formula, symmetry, system, theory, remark, result, experiment
CdS(11-20) slab, R3m, 6.2 Å thick layer, DFT-r2SCAN, -, surface energy γ 0.47 J m⁻², -
SnPb4Se2Te3, I4mm, -, WC, -, calculated Eg (direct) 0.305 eV, -
RhTa, -, "slab model of the (001) surface, thickness ≈ 11 Å, indexed as {0001} in the underlying hexagonal cell, Ir substituted for the outermost Rh", LDA (VWN), -, calculated energy band gap 0.00 eV, -
wurtzite HgSe, -, -, DFT-PBEsol, -, Hill-averaged shear modulus GH 13.83 GPa; Hill-averaged Young's modulus 38.03 GPa; elastic stiffness c11 70.70 GPa; elastic stiffness c12 45.26 GPa; elastic stiffness c13 36.18 GPa; elastic stiffness c33 81.53 GPa, HgSe (F-43m): shear modulus = 14.8 GPa (isotropic average of measured elastic constants)
Mo6W5Ta(001) slab, Immm, 6.7 Å thick layer, DFT-HSE06, -, mean density of states in a window of roughly ±0.2 eV centred on EF 0.644 states/eV per atom, -
WHfO5, Cc, "Ta dopant on a W site (TaW), 1 of 4 replaced", mBEEF, doubtful: it includes the strain energy of another functional's geometry, ΔE_sub -0.76 eV, -
KAsF6(001) slab, C2/m, 16.8 Å thick layer, DFT-PBEsol, -, valence band maximum below the vacuum level 9.68 eV, -
CaC4O4(110) slab, I41/amd, 9.7 Å thick layer, DFT-HSE06, -, calculated Eg (direct) 5.005 eV, -
In5Au3Sb(010) slab, Imm2, 7.0 Å thick layer, DFT-HSE06, doubtful: it includes the strain energy of another functional's geometry, surface energy γ 0.58 J m⁻², -
Nb2Al2SrBaO10, C2, -, DFT-HSE06, -, "E_mix (ref. SrAlNbO5 and BaAlNbO5, both C2/c) -0.533 meV per atom", -
MnSbS2Br, C2/m, "Cr dopant on a Mn site (CrMn) (next to 4 Br and 2 S), doped with 25% chromium", revTPSS, -, total spin moment per cell 19 Bohr magnetons; largest local magnetic moment (spin contribution) 4.461 Bohr magnetons, -
VNiO4, C2/c, "neutral O vacancy (Vac_O) (3-fold site), simulation box of 36 atoms", DFT-PBEsol, -, largest local magnetic moment (spin contribution) 1.115 Bohr magnetons, -
Cu4HfZrSe6, Pm, -, mBEEF, -, calculated energy band gap 0.56 eV, -
VAg3Se4, P-43m, -, DFT-PBEsol, doubtful: two programs disagree under PBEsol, atomic volume 27.5 Å³ per atom, -
Au5YMg4, P4/mmm, "Ga dopant on an Au site (GaAu) (site 1 of 3), 1 of 20 replaced", SOGGA11, -, ΔE_sub 0.76 eV, -
TiZr2N(100) slab, Immm, 6.6 Å thick layer, r2SCAN+SOC, doubtful: it includes the strain energy of another functional's geometry, surface energy γ 2.38 J m⁻², -
InIrMg2O6, R3, "Ni dopant on an Ir site (NiIr), 1 of 4 replaced", DFT-PBEsol, not the ground state, ΔE_sub 0.57 eV, -
Ag5PtNi3, Imm2, -, EAM (force field), -, polycrystalline transverse sound velocity 1.927 km/s; elastic Debye temperature θD 261.8 K, -
SiC, -, "P dopant on a Si site (PSi) in a sheet, doped with 6.25% phosphorus", DFT-r2SCAN, -, valence band maximum below the vacuum level 3.21 eV, -
OsRb2F2Cl4, C2/m, "neutral Rb vacancy (VRb), simulation box of 36 atoms", HLE16, doubtful, calculated maximum bandgap in the neighbourhood of the Fermi energy 0.755 eV, -
ZnBaS2, P42/m, -, DFT-PBEsol, -, density 3.623 g/cc; average nearest-neighbour interatomic distance 2.540 Å; unit-cell edge length a 6.894 Å; unit-cell edge length c 5.146 Å; average distance from S to its 2 nearest neighbors 2.357 Å, -
Ga2SiS, I-42d, "(110) surface, 11.7 Å film", MACE-MPA-0 (machine-learned potential), -, surface energy γ 0.57 J m⁻², -
Pt4Rh4W, I4/mmm, -, DFT-PBEsol, -, B0 303 GPa, -
Sc2PBi(11-20) slab, R3m, 5.6 Å thick layer, DFT-PBEsol, -, surface energy γ 1.24 J m⁻², -